Simulation summary

r2SCAN+SOC gives RuRh3 (space group P-6m2) an average DOS within approximately ±0.2 eV of the Fermi level of 1.312 states/eV per atom.
LDA gives Nb2CrMn (space group Fm-3m) (+2% uniaxial strain along [001], other dimensions held) an average DOS within approximately ±0.2 eV of the Fermi level of 0.799 states/eV per atom, an average band velocity magnitude at E<sub>F</sub> of 3.999 10⁵ m/s, an E<sub>strained</sub> − E<sub>unstrained</sub> of 7.150 meV/atom and an applied uniaxial stress (σ > 0 for tension) of 8.350 GPa.
AM05 predicts that tungsten diphosphide (space group Cmc2<sub>1</sub>) ([010]–[100] shear strain: +4.5%) has an average DOS within approximately ±0.2 eV of the Fermi level of 0.179 states/eV per atom.
HISS predicts that δ′-NbN (space group P63/mmc) (-1.5% uniaxial strain along [1-100]) has an average DOS within approximately ±0.2 eV of the Fermi level of 0.108 states/eV per atom, an E<sub>strained</sub> − E<sub>unstrained</sub> of 4.732 meV/atom and an applied uniaxial stress (σ > 0 for tension) of -9.758 GPa.
LDA predicts that Hf2RhGa (space group P4/mmm) has an average DOS within approximately ±0.2 eV of the Fermi level of 0.840 states/eV per atom and an average band velocity magnitude at E<sub>F</sub> of 4.037 10⁵ m/s.
rSCAN gives BaPtCu (space group P-6m2) (constrained to the BaPtZn lattice) an average DOS within approximately ±0.2 eV of the Fermi level of 0.367 states/eV per atom and an average band velocity magnitude at E<sub>F</sub> of 6.514 10⁵ m/s.
TPSS gives Ta<sub>7</sub>Mo (space group Cmmm) (-2.4% biaxial strain in (010), no Poisson relaxation) an average DOS within approximately ±0.2 eV of the Fermi level of 1.110 states/eV per atom.
r²SCAN gives Sc<sub>2</sub>IrCu (space group Fm-3m) (+1.6% (110) biaxial strain) an average DOS within approximately ±0.2 eV of the Fermi level of 0.560 states/eV per atom, an average band velocity magnitude at E<sub>F</sub> of 5.044 10⁵ m/s, an E<sub>strained</sub> − E<sub>unstrained</sub> of 5.115 meV/atom and an average in-plane stress (tensile positive) of 3.079 GPa.
r²SCAN predicts that CaAg<sub>3</sub>Si (space group I4mm) has an average DOS within approximately ±0.2 eV of the Fermi level of 0.420 states/eV per atom, a polarization-averaged intraband plasma energy of 5.329 eV, an ω<sub>p</sub> (basal plane) of 5.093 eV, an intraband plasma frequency ω<sub>p</sub> (E ∥ c) of 5.772 eV, a product of resistivity and electron mean free path, averaged over directions of 13.22 10⁻¹⁶ Ω m² and an in-plane ρλ product of 13.51 10⁻¹⁶ Ω m².
PBEsol+U+SOC gives BaMoSbO<sub>6</sub> (space group P312) an average DOS within approximately ±0.2 eV of the Fermi level of 0.279 states/eV per atom.
LDA predicts that HgSnSe (space group Cmme) has an average DOS within approximately ±0.2 eV of the Fermi level of 0.136 states/eV per atom.
HSE predicts that BaPdGe<sub>2</sub> (space group R-3m) has an average DOS within approximately ±0.2 eV of the Fermi level of 0.302 states/eV per atom and an average band velocity magnitude at E<sub>F</sub> of 6.530 10⁵ m/s.
MS1 predicts that dipalladium silicide (space group R-3m) has an average DOS within approximately ±0.2 eV of the Fermi level of 0.236 states/eV per atom and an energy relative to the P-62m phase of 97.73 meV/atom.
r2SCAN+rVV10 predicts that GeSc2STe3 (space group R3m) (-1% biaxial strain in the (0001) plane) has an average DOS within approximately ±0.2 eV of the Fermi level of 0.239 states/eV per atom, an E<sub>strained</sub> − E<sub>unstrained</sub> of 1.834 meV/atom and an average in-plane stress (tensile positive) of -1.144 GPa.
optPBE-vdW predicts that Nb<sub>3</sub>Cr (space group P4/mmm) has an average DOS within approximately ±0.2 eV of the Fermi level of 1.181 states/eV per atom and an average band velocity magnitude at E<sub>F</sub> of 4.416 10⁵ m/s.
r2SCAN+rVV10 gives Ba<sub>2</sub>Rh<sub>2</sub>Zn (space group R-3m) (remark: doubtful) an average DOS within approximately ±0.2 eV of the Fermi level of 0.628 states/eV per atom.
WC gives La<sub>2</sub>PtAl<sub>3</sub> (space group R-3m) an average DOS within approximately ±0.2 eV of the Fermi level of 0.552 states/eV per atom.
optB86b-vdW predicts that IrPt<sub>2</sub>Al<sub>3</sub> (space group Cmmm) (constrained to the IrCu<sub>2</sub>Al<sub>3</sub> lattice) has an average DOS within approximately ±0.2 eV of the Fermi level of 0.455 states/eV per atom.
LDA gives ScB<sub>4</sub>N<sub>5</sub> (space group I-4m2) an average DOS within approximately ±0.2 eV of the Fermi level of 0.218 states/eV per atom.
r²SCAN predicts that Ta<sub>2</sub>WRu<sub>3</sub> (space group Amm2) has an average DOS within approximately ±0.2 eV of the Fermi level of 0.730 states/eV per atom, a polarization-averaged intraband plasma energy of 5.957 eV and a product of resistivity and electron mean free path, averaged over directions of 7.912 10⁻¹⁶ Ω m².
LDA+SOC gives Ir<sub>3</sub>Ru (space group Pm-3m) an average DOS within approximately ±0.2 eV of the Fermi level of 0.952 states/eV per atom.
AM05 predicts that VTiSiC3 (space group P3m1) (+3.6% shear strain between [11-20] and [1-100]) has an average DOS within approximately ±0.2 eV of the Fermi level of 0.433 states/eV per atom, an E<sub>strained</sub> − E<sub>unstrained</sub> of 4.583 meV/atom and a shearing stress of 3.614 GPa.
LDA gives Nb<sub>5</sub>Cu (space group P4/mmm) an average DOS within approximately ±0.2 eV of the Fermi level of 0.925 states/eV per atom.
r²SCAN gives RhCuAs (space group F-43m) an average DOS within approximately ±0.2 eV of the Fermi level of 0.623 states/eV per atom, an average band velocity magnitude at E<sub>F</sub> of 6.296 10⁵ m/s, a polarization-averaged intraband plasma energy of 6.956 eV and a product of resistivity and electron mean free path, averaged over directions of 7.190 10⁻¹⁶ Ω m².
optB88-vdW predicts that zirconium(IV) telluride (space group R-3m) has an average DOS within approximately ±0.2 eV of the Fermi level of 0.287 states/eV per atom and an average band velocity magnitude at E<sub>F</sub> of 4.436 10⁵ m/s.
HSE predicts that Nb<sub>2</sub>MoRu<sub>4</sub>Cu (space group P4/mmm) (constrained to the Nb<sub>2</sub>MoRu<sub>4</sub>Ag lattice) has an average DOS within approximately ±0.2 eV of the Fermi level of 0.427 states/eV per atom.
Experiment gives TaV2 (Fd-3m) a shear modulus of 47.8 GPa (10 K, resonant ultrasound spectroscopy). Experiment gives TaV2 (alloy, Im-3m) a Young's modulus of 143.8 GPa (295 K, resonant ultrasound spectroscopy). GGA-PBEsol predicts that C15 TaV<sub>2</sub> (space group Fd-3m) has an average DOS within approximately ±0.2 eV of the Fermi level of 1.514 states/eV per atom, a VRH shear modulus G of 40.29 GPa, an E<sub>VRH</sub> of 113.7 GPa, a single-crystal elastic constant C11 of 277.3 GPa, a single-crystal elastic constant C12 of 180.1 GPa and a single-crystal elastic constant C44 of 35.52 GPa.
AM05 predicts that rock-salt cadmium(II) selenide (+1.2% (110) biaxial strain) has an average DOS within approximately ±0.2 eV of the Fermi level of 0.304 states/eV per atom, an average band velocity magnitude at E<sub>F</sub> of 4.045 10⁵ m/s, an E<sub>strained</sub> − E<sub>unstrained</sub> of 1.753 meV/atom and an average in-plane stress (tensile positive) of 1.230 GPa.
r2SCAN+SOC predicts that Sc3SbBi2 (space group P-3m1) has an average DOS within approximately ±0.2 eV of the Fermi level of 0.179 states/eV per atom.
LDA predicts that Ga4PSb3 (space group Cm) (-2.4% biaxial strain in the (001) plane, other dimensions held) has an average DOS within approximately ±0.2 eV of the Fermi level of 0.032 states/eV per atom.
vdW-DF-cx gives Ba2PtCuN (space group P4/mmm) an average DOS within approximately ±0.2 eV of the Fermi level of 0.407 states/eV per atom.
GGA-PBEsol predicts that Ti<sub>3</sub>Ru<sub>5</sub> (space group P-6m2) has an average DOS within approximately ±0.2 eV of the Fermi level of 1.242 states/eV per atom.